Simulation summary

At the PET-OMat-S (machine-learned potential) level, VNi<sub>2</sub>Si<sub>3</sub> (space group No. 160) shows a volume per atom of 13 A^3/atom.

According to DFT-LDA, TaSe2 (space group P-6m2) has a density of states within about 0.4 eV of the Fermi energy of 0.645 states/eV per atom.

According to rev-vdW-DF2, orthorhombic SiS2 (space group Ibam) (+2% uniaxial strain along [001], other dimensions held) (remark: doubtful: it relaxed to a cell whose proportions differ from the given one's by over 8%) has an energy relative to the unstrained structure of 3.652 meV/atom and a uniaxial normal stress (compression negative) of 2.612 GPa.

At the r2SCAN meta-GGA level, AgCu<sub>3</sub>Al<sub>6</sub> (space group No. 156) (fixed CoCu<sub>3</sub>Al<sub>6</sub> cell) shows a mean NN distance of 2.396 Å and an average nearest-neighbor distance at the 11-coordinate Ag site of 2.642 Å.

According to HSE06 hybrid DFT, CdHfF<sub>6</sub> (space group No. 123) (ordering with P4/mmm symmetry, 67% of pairs unlike) has a theoretical VBM–CBM gap of 6.5 eV.

At the r2SCAN meta-GGA level, Au8Zn2Sn (space group C2/m) shows a theoretical density of 15.68 g/cm³, a mean NN distance of 2.705 Å, a β angle of the conventional unit cell of 105.8 ° and an average nearest-neighbor distance at the 12-coordinate Sn site of 3.036 Å.

At the optB88-vdW level, gallium orthoniobate (space group No. 1) (ordering with P1 symmetry, 65% of pairs unlike) shows an average electron effective mass of 2.84 m_e.

At the r2SCAN meta-GGA level, HfMo3C2N2 (space group R-3m) shows a lowest q = 0 optical phonon frequency ν<sub>opt</sub> (minus sign if imaginary) of -61.16 1/cm.

According to GGA-PBEsol, Sr<sub>2</sub>Pd<sub>2</sub>Ag (space group No. 127) has a theoretical density of 6.951 g/cm³, a mean NN distance of 2.860 Å, an a-axis lattice constant of 7.471 Å, a cell length c of 4.245 Å and a closest interatomic contact involving palladium of 2.714 Å.

According to GGA-PBEsol, In4Sn4BiSb3 (space group P3m1) has a volume per atom of 29 A^3/atom.

At the HSE06 hybrid DFT level, Cd4HgZnS6 (space group P3m1) (on the lattice of Cd4HgZnSe6) shows a theoretical smallest direct gap of 1.453 eV.

At the GGA-PBEsol level, Ca2PdZn2 (space group Immm) shows a volume per atom of 21 A^3/atom.

At the PET-MAD-S 1.6 (machine-learned potential) level, Ta<sub>2</sub>NbIr<sub>3</sub>Ga<sub>3</sub> (space group No. 38) shows a ΔH<sub>f</sub> of -0.6 eV/atom.

At the PET-MAD-S 1.6 (machine-learned potential) level, dialuminium titanium pentaoxide (space group No. 58) (biaxial ε<sub>∥</sub> = +3%, (010) plane) shows an energy relative to the unstrained structure of 17.88 meV/atom and a direction-averaged in-plane stress σ<sub>ip</sub> (positive for tension) of 7.886 GPa.

At the DSH level, indium orthovanadate (space group No. 63) (10 GPa) shows a theoretical VBM–CBM gap of 6.3 eV.

At the MACE-MPA-0 (machine-learned potential) level, Ta<sub>2</sub>CrZn (space group No. 123) shows a stiffness matrix element C44 of 69.63 GPa, a ν (Hill average) of 0.352, a polycrystalline longitudinal elastic wave velocity v<sub>l</sub> of 3.882 km/s, a transverse elastic wave velocity in the polycrystal of 1.855 km/s and an elastic-constant Debye temperature T<sub>D</sub> of 250.3 K.

At the r2SCAN meta-GGA level, BaZnGa2 (space group Cmcm) shows a ΔH<sub>f</sub> of -0.4 eV/atom.

At the rVV10 level, C<sub>6</sub>H<sub>2</sub>Br<sub>2</sub>N<sub>2</sub>O (space group No. 19) shows a volume per atom of 14 A^3/atom. In experiments on it, the volume is 13.87 Å³/atom (200 K, diffraction).

At the DD-PBE0 level, Se<sub>2</sub>S (space group No. 4) (-3.6% biaxial (001) strain at constant perpendicular cell length) shows a theoretical smallest direct gap of 2.356 eV.

At the r2SCAN meta-GGA level, FeCo<sub>5</sub> (space group No. 65) shows a polycrystalline longitudinal elastic wave velocity v<sub>l</sub> of 5.981 km/s, a transverse elastic wave velocity in the polycrystal of 3.040 km/s and an elastic-constant Debye temperature T<sub>D</sub> of 456.4 K.

At the HSE06+D3 level, SnH<sub>2</sub>F<sub>2</sub> (space group No. 15) (4 GPa) shows a theoretical VBM–CBM gap of 6.1 eV.

At the GFN1-xTB (tight binding) level, 1T-niobium(IV) selenide (space group No. 164) shows a volume per atom of 17 A^3/atom. When NbSe2 (P-6m2) is measured, the volume is 22.24 Å³/atom (diffraction).

According to v2-sregTM, V6MoFe (space group P4/mmm) has a density of states within about 0.2 eV of the Fermi energy of 1.009 states/eV per atom.

At the TASK level, CO2 (space group Pa-3) (at 3 GPa) (remark: doubtful) shows an average electron effective mass of 5.63 m_e.

At the RS-DDH level, CsPH (space group P1) shows a theoretical smallest direct gap of 3.872 eV.

At the GGA-PBEsol level, BiSc<sub>3</sub>O<sub>6</sub> (space group No. 148) (fixed YSc<sub>3</sub>O<sub>6</sub> cell) shows a theoretical smallest direct gap of 2.926 eV.

According to GGA-PBEsol, Sc<sub>4</sub>SeS<sub>4</sub> (space group No. 12) has a density of states within about 0.2 eV of the Fermi energy of 0.420 states/eV per atom.

At the r²SCANh level, MgScAlTe<sub>4</sub> (space group No. 82) shows a theoretical VBM–CBM gap of 2.2 eV.

At the GFN1-xTB (tight binding) level, Ge<sub>3</sub>Sn<sub>6</sub>C (space group No. 160) shows a volume per atom of 26 A^3/atom.

According to HSE06+D3, C<sub>8</sub>H<sub>8</sub>Br<sub>4</sub> (space group No. 14) (biaxial ε<sub>∥</sub> = +2.25%, (001) plane) has a theoretical smallest direct gap of 4.566 eV, an orientationally averaged effective hole mass (harmonic average) of 1.789 m_e, an energy relative to the unstrained structure of 0.675 meV/atom and a direction-averaged in-plane stress σ<sub>ip</sub> (positive for tension) of 0.431 GPa.

At the GGA-PBEsol level, EuHg (space group Pm-3m) (started as CsCl type) shows a net magnetic moment μ of 3.5 Bohr magnetons per atom.

At the LDA (VWN) level, YPdAu<sub>4</sub> (space group No. 216) shows a density of states within about 0.2 eV of the Fermi energy of 0.542 states/eV per atom.